Simulation summary

Q: What does DFT (PBE) give for MoReS3Se (Pm)?
A: The density of states within about 0.4 eV of the Fermi level is 0.412 states/eV per atom.

Q: What does rigid-ion Morse (force field) give for ScAlO3 (Cm, #8)?
A: The volume is 10.6 Å³/atom.
As measured, ScAlO3 (Pnma) has a volume of 9.30 Å³/atom (diffraction).

Q: What does PET-OMat-S (machine-learned potential) give for ordered Ga0.5Al0.5As (P3m1, #156)?
A: The lowest optical phonon at the zone centre (negative if imaginary) is 62.69 cm⁻¹.

Task: estimate the PET-MAD-S 1.6 (machine-learned potential) result for La2NF2Br (P-6m2, #187).
Answer: shear modulus (Hill average) 23.49 GPa, Young's modulus (Hill average) 63.80 GPa, elastic constant C11 160.3 GPa, elastic constant C12 83.22 GPa, elastic constant C13 31.96 GPa and elastic constant C33 99.32 GPa

Q: What does HSE06@PBE give for SiP2O7 (P63/m) (+2% biaxial strain in the (0001) plane)?
A: The computed band gap is 7.95 eV.

Task: estimate the HSE06@PBE result for ZnTe (F-43m) (+1% biaxial strain in the (001) plane).
Answer: computed smallest direct gap 2.129 eV
In the lab, unstrained ZnTe (F-43m) shows a band gap of 2.3 eV (bulk).

Q: What does MACE-MPA-0 (machine-learned potential) give for Cr6ZnGeC2 (P4/mmm, #123)?
A: The bulk modulus is 180 GPa.

Q: What does DFT-LDA give for NbSnSe2Te2 (P2/m) (-4.5% biaxial strain in the (001) plane)?
A: The density of states within about 0.2 eV of the Fermi level is 0.429 states/eV per atom.

Task: estimate the DFT (PBE) result for Al3As2Sb (Pm, #6).
Answer: hole mass (harmonic mean over directions) 0.216 m_e, shear modulus (Hill average) 35.41 GPa, Young's modulus (Hill average) 88.74 GPa, Poisson's ratio (Hill average) 0.253 and Vickers hardness (empirical estimate) 5.348 GPa

Q: What does DFT (PBEsol) give for Ca2Ta2O7 (Fd-3m, #227) ((111)-plane biaxial strain: -0.75%)?
A: The electron effective mass is 0.68 m_e.

Q: What does DFT-LDA give for InGaS2Te (Imm2, #44)?
A: The electron effective mass is 0.23 m_e.

Q: What does DFT (PBEsol) give for Zr2TiSiO8 (Cmm2, #35)?
A: The volume is 10.8 Å³/atom.

Q: What does PET-OMat-S+D3(BJ) (machine-learned potential) give for ZnGeN2 (R3m, #160) (at the lattice parameters of ZnSiN2) (remark: without LO-TO splitting)?
A: The highest zone-center phonon is 842 cm-1.
As measured, unstrained ZnGeN2 (Pna21) has a highest zone-centre phonon of 785.9 cm⁻¹ (single crystal, polarized micro-Raman).

Q: What does DFT (PBE) give for ordered Cd0.5Zn0.5S0.5Se0.5 (P3m1, #156)?
A: The lattice constant a is 4.107 Å, the lattice constant c is 13.60 Å, the density is 4.827 g/cm³ and the mean distance to the nearest neighbour is 2.502 Å.

Q: What does DFT-LDA give for LaYO3 (P3m1) (remark: doubtful)?
A: The hole mass (harmonic mean over directions) is 1.057 m_e.

Q: What does DFT (PBEsol) give for HfMoO5 (Pm, #6) ((001)-plane biaxial strain: -1.5%) (remark: doubtful)?
A: The electron effective mass is 0.64 m_e.

Q: What does r2SCAN+rVV10 give for Ge3SiC2 (P3m1)?
A: The volume is 15.3 Å³/atom.

Task: estimate the DFT (PBE) result for güggenite (MgCu2O3) ((001)-plane biaxial strain: -1.5%).
Answer: density of states within about 0.4 eV of the Fermi level 0.350 states/eV per atom

Task: estimate the DFT (PBEsol) result for CsCrP2Se7 (C2) (+0.5% uniaxial strain along [100]).
Answer: largest spin moment on one atom 2.870 μB

Q: What does MACE-MPA-0 (machine-learned potential) give for a sheet of TiSnS4 (-3% biaxial strain in its plane)?
A: The lowest optical phonon at the zone centre (negative if imaginary) is -66.80 cm⁻¹.

Q: What does DFT (PBEsol) give for In3As2Sb (P3m1, #156) (remark: doubtful: the k-mesh, or the interpolation on it, may be too coarse)?
A: The longitudinal speed of sound in a polycrystal is 3.729 km/s, the transverse speed of sound in a polycrystal is 1.930 km/s and the elastic Debye temperature is 206.3 K.

Q: What does DFT (PBE) give for Cr3FeO6 (R3) (-2% biaxial strain in the (0001) plane)?
A: The mean in-plane stress, positive in tension is -5.498 GPa.

Q: What does revPBE give for Cr2HfAlN4 (P2/m, #10) (remark: doubtful: it includes the strain energy of another functional's geometry)?
A: The formation energy is -0.96 eV/atom.

Task: estimate the DFT (PBEsol) result for PbAl2HfO6 (P4/mmm, #123) (remark: doubtful).
Answer: hole mass (harmonic mean over directions) 0.460 m_e

Task: estimate the PBE+D3(BJ) result for In2GaSeS3 (P3m1).
Answer: lattice constant a 3.951 Å, lattice constant c 12.76 Å, density 4.566 g/cm³, mean distance to the nearest neighbour 2.484 Å, shortest distance from In to its first shell of neighbours 2.526 Å and longest distance from In to its first shell of neighbours 2.791 Å

Task: estimate the DFT (PBE) result for ordered ZnS0.6Se0.4 (Cm, #8).
Answer: electron effective mass 0.13 m_e

Q: What does r2SCAN meta-GGA give for HfNbNO3 (P2_1, #4) ((001)-plane biaxial strain: -1.5%)?
A: The longest distance from Nb to its first shell of neighbours is 2.214 Å and the strain normal to the (001) plane is 1.177 %.

Q: What does r2SCAN meta-GGA give for TiTaAl6 (Cmmm)?
A: The density of states within about 0.2 eV of the Fermi level is 0.265 states/eV per atom.

Task: estimate the GW (G₀W₀@PBE) result for 3R-MoSe2.
Answer: computed smallest direct gap 2.001 eV
Experimentally, MoSe2 (P63/mmc) has a smallest direct gap of 1.57 eV (300 K, A exciton transition energy, exciton binding not added).

Task: estimate the GFN1-xTB (tight binding) result for ordered Si0.5Ge0.5 (Pmma, #51).
Answer: lowest optical phonon at the zone centre (negative if imaginary) 83.31 cm⁻¹

Task: estimate the MACE-MPA-0 (machine-learned potential) result for Sr2RuNbO6 (I4/m, #87) ((001) in-plane biaxial strain of -1.5%, no out-of-plane cell relaxation).
Answer: energy relative to the unstrained cell 6.177 meV/atom and mean in-plane stress, positive in tension -5.249 GPa

Task: estimate the PET-MAD-S 1.6 (machine-learned potential) result for PF4Br (P4/nmm, #129).
Answer: elastic constant C44 4.73 GPa